Simulation summary

We ran r²SCAN on tetragonal NiBe$_7$C$_2$ (#139) and found that its average volume per atom is 7.4 Å³/atom. When monoclinic Rb$_3$As$_7$ (#8) is calculated with HSEsol, the total magnetic moment per atom is 0.00 μ_B/atom. When hexagonal ScPt$_2$Al (#194) is calculated with r²SCAN, the total magnetic moment per atom is 0.00 μ_B/atom. We ran r²SCAN on rhombohedral KMnAsO$_4$ (#148) and found that its crystal density is 3.50 g/cm^3, its formation energy ΔE$_{cp}$ relative to the most competing phases is 0 meV/atom and its cohesive energy E$_c$ is 4.45 eV/atom. We ran r2SCAN+rVV10 on HgAu2SnSe4 (Pc) and found that its shear elastic modulus is 8.3 GPa and its Young modulus is 22.5 GPa. When cubic KAgTa$_2$O$_6$ (#225) is calculated with r²SCAN, the O p-orbital contribution to the top of the valence band is 67 % and the VB-edge orbital contribution from Ag(d) is 32 %. We ran PBEsol+DMFT at 600 K, paramagnetic on monoclinic CoNbCl$_6$ (#5) (double counting: following, kelvin: 600) and found that its DMFT band gap in the paramagnetic phase is 0.0 eV, its largest persistent on-site moment along one axis in the paramagnetic DMFT solution is 2.9 μ_B and its largest instantaneous local magnetic moment along one axis from DMFT is 2.90 μ_B. Experimentally, GdAu (Pm-3m) has a volume of 23.35 Å³/atom (diffraction). When GdAu (Cmcm) is calculated with r²SCAN, the average volume per atom is 24.1 Å³/atom. When tetragonal Ga$_2$GeTe (#122) is calculated with PBE, the formation enthalpy is -0.20 eV/atom. Experiment gives MoCl3 (phase not stated) a formation enthalpy of -92.5 kcal/mol (298 K). When MoCl3 (C2/c) is calculated with r2SCAN+rVV10, the formation enthalpy is -1.26 eV/atom. We ran LDA against the same mixture relaxed again on CaMnO$_6$Tc$_2$ (R3, no. 146) (compare: mixture) and found that its ΔE$_{LDA}$ vs. competing-phase mixture is 144 meV/atom. When monoclinic Co$_2$ICl$_3$ (#5) is calculated with r²SCAN, the average volume per atom is 29.6 Å³/atom. We ran r²SCAN on Be3BC (R-3m) and found that its shear elastic modulus is 197.9 GPa and its Young modulus is 446 GPa. When hexagonal YMgGa (#189) is calculated with r²SCAN, the crystal density is 4.50 g/cm^3, the formation energy ΔE$_{cp}$ relative to the most competing phases is -50 meV/atom, the cohesive energy E$_c$ is 3.47 eV/atom and the total density of states (TDOS) at E$_F$ is 0.11 per eV per atom. When Ba2Fe4Cr2O11 (R3) is calculated with r2SCAN+U, the formation enthalpy is -2.22 eV/atom. We ran r2SCAN+rVV10 on ZrFe6Sn6 (P6/mmm) and found that its crystal density is 8.61 g/cm^3, its formation energy ΔE$_{cp}$ relative to the most competing phases is 31 meV/atom, its cohesive energy E$_c$ is 4.42 eV/atom and its total density of states (TDOS) at E$_F$ is 0.23 per eV per atom. We ran PBE on trigonal lanthanum digermanide (LaGe$_2$) (#164) and found that its average volume per atom is 24.4 Å³/atom. When Fe3Bi (Pm-3m) is calculated with r²SCAN, the maximum local magnetic moment is 2.96 μ_B, the volume magnetization μ$_{0M}$ is 1.63 T, the abs(P(E$_F$)) is 26 % and the energy advantage of parallel spin alignment over the best alternative arrangement is 120 meV per magnetic atom. We ran PBE on D019 Fe$_3$Ga and found that its formation enthalpy is -0.11 eV/atom. We ran r2SCAN+rVV10 on rhombohedral LuInTe$_2$ (#166) and found that its formation enthalpy is -1.06 eV/atom. When tetragonal Li$_4$Tl$_2$BiSb (#123) is calculated with PBE, the formation enthalpy is -0.40 eV/atom. We ran r2SCAN+rVV10 on trigonal Pt$_3$RhTe$_5$ (#164) and found that its crystal density is 10.51 g/cm^3, its formation energy ΔE$_{cp}$ relative to the most competing phases is 16 meV/atom, its cohesive energy E$_c$ is 4.47 eV/atom and its total density of states (TDOS) at E$_F$ is 0.53 per eV per atom. As measured, CeNi9Si4 (I4/mcm) has a band gap of 0 eV (a metal, no gap). When tetragonal CeNi$_9$Si$_4$ (#140) (compare: elements) is calculated with PBE, the bandgap (GGA-PBE) is 0.00 eV. When orthorhombic Mn$_3$Pt$_2$CuSb$_3$ (#44) is calculated with r²SCAN, the total magnetic moment per atom is 1.46 μ_B/atom. As measured, LiBiF6 (R-3) has a volume of 13.55 Å³/atom (diffraction). When rhombohedral lithium hexafluorobismuthate (LiBiF$_6$) (#148) is calculated with r²SCAN, the average volume per atom is 13.2 Å³/atom. We ran r²SCAN on cubic Sr$_2$MnPtO$_6$ (#225) and found that its maximum local magnetic moment is 2.57 μ_B, its volume magnetization μ$_{0M}$ is 0.35 T, its abs(P(E$_F$)) is 47 % and its energy advantage of parallel spin alignment over the best alternative arrangement is 34 meV per magnetic atom. We ran PBEsol with independent particles and HSE06's gap, where absorption reaches 1 per μm on trigonal Pb$_2$HgF$_6$ (#159) (gap: HSE06, wavelength: 589, thickness: 500) (remark: by direct transitions alone, 0.33 eV above the indirect gap) and found that its photon energy at α = 1 × 10⁴ cm⁻¹ is 4.50 eV. We ran r²SCAN on trigonal NbBS (#164) and found that its total magnetic moment per atom is 0.00 μ_B/atom. We ran PBE on WNi4 (I4/m) and found that its total magnetic moment per atom is 0.00 μ_B/atom. We ran HSE06 on γ-cesium lead iodide (#62) and found that its calculated bandgap is 2.32 eV. When rhombohedral calcium nitride (Ca$_3$N$_2$) (#167) is calculated with r2SCAN, Reuss's bound at 300 K, the Reuss bulk modulus K$_R$ at 300 K (r2SCAN) is 74 GPa. When Ni2Au7Ga3 (Pmmm) is calculated with r²SCAN, the incompressibility is 146 GPa.